Simulation summary

Bi1 Ca1 Fe1 O4 (Pbca, orthorhombic) by r2SCAN+U -> V/N 16 A^3/atom
Ca1 Ga2 Si2 (P-3m1, trigonal), without spin polarization by r2SCAN -> V/N 21 A^3/atom
Fe1 Ru1 Sc2 Te6 (Pmn21, orthorhombic) by r2SCAN+rVV10 -> V/N 26 A^3/atom
vanadium(IV) oxide (VO2) (P42nm, tetragonal) by r2SCAN -> V/N 10 A^3/atom [experimental value: VO2 (P21/c): volume = 9.84 Å³/atom (diffraction)]